{"formula": "Ba2CuTeSe6", "sg": "I4/m, tetragonal", "xc": "DFT (PBEsol)", "volume per atom [A^3/atom]": 28}
{"formula": "Ge2In2STe4", "sg": "Cm, monoclinic", "xc": "DFT (PBEsol)", "calculated bandgap energy [eV]": 0.0}
{"formula": "iron oxychloride", "sg": "P2/c, monoclinic", "xc": "PBE+U", "total magnetic moment per atom [μ_B/atom]": 0.0}
{"formula": "ordered SnHf0.5Ti0.5O3", "sg": "Amm2, orthorhombic", "case": "ε_[001] = +1.2%, uniaxial", "xc": "LAK", "harmonic average of the effective mass of holes over crystal directions [mₑ]": 0.529}
{"formula": "Sr2MnFeO6", "sg": "P4/mmm, tetragonal", "xc": "DFT (PBE)", "DOS near E_F (about ±0.2 eV) [states/eV per atom]": 0.206, "degree of spin polarisation around E_F [%]": 18.55, "maximum atom-resolved spin moment [μB]": 2.830}
{"formula": "Li4NCl", "sg": "R-3m", "xc": "GLLB-SC", "remark": "doubtful", "electron band mass [mₑ]": 0.49}
{"formula": "ZrPtAs2Cl2", "sg": "P2/m, monoclinic", "case": "pressure: 4.5 GPa", "xc": "r2SCAN+D3(BJ)", "volume per atom [A^3/atom]": 20}
{"formula": "AuCuSn2", "sg": "Pnnm, orthorhombic", "case": "+1.5% biaxial strain parallel to (100)", "xc": "DFT (PBE)", "volume per atom [A^3/atom]": 22}
{"formula": "ordered NiGe0.25Si0.75", "sg": "Pm, monoclinic", "case": "+1.5% biaxial strain parallel to (001)", "xc": "PET-OMat-S (machine-learned potential)", "strain energy E_s [meV atom⁻¹]": 3.780, "direction-averaged in-plane stress σ_ip (positive for tension) [GPa]": 3.196}
{"formula": "FeCoPtNi", "sg": "Pmmm, orthorhombic", "case": "(001)-plane biaxial strain: +2%, cell clamped out of plane", "xc": "PET-OMat-S (machine-learned potential)", "strain energy E_s [meV atom⁻¹]": 12.47, "direction-averaged in-plane stress σ_ip (positive for tension) [GPa]": 7.675}
{"formula": "MnFe2Pt3Ni6", "sg": "Pmm2, orthorhombic", "case": "+2.4% biaxial strain parallel to (100)", "xc": "AM05", "total magnetic moment per atom [μ_B/atom]": 1.2}
{"formula": "TaVSe5", "sg": "I4mm", "case": "at 1.5 GPa", "xc": "PW91", "total magnetic moment per atom [μ_B/atom]": 0.1}
{"formula": "cubic CaTiO3", "sg": "Pm-3m", "case": "at 16 GPa", "xc": "MACE-MPA-0 (machine-learned potential)", "volume per atom [A^3/atom]": 11, "lab value": "CaTiO3 (Pnma) at ambient pressure: volume = 11.18 Å³/atom (298 K, diffraction)"}
{"formula": "ZrNb4AlN6", "sg": "P3m1, trigonal", "xc": "PET-OMat-S (machine-learned potential)", "remark": "without LO-TO splitting", "highest-frequency Γ mode without LO–TO splitting [1/cm]": 641}
{"formula": "Sn2HgSeTe2", "sg": "P3m1, trigonal", "xc": "DFT (PBE)", "lowest q = 0 optical phonon frequency ν_opt (minus sign if imaginary) [1/cm]": 37.99}
{"formula": "NbW", "sg": "Cmmm", "xc": "PW91", "DOS near E_F (about ±0.2 eV) [states/eV per atom]": 0.641, "mean carrier speed at the Fermi energy [10⁵ m/s]": 7.350}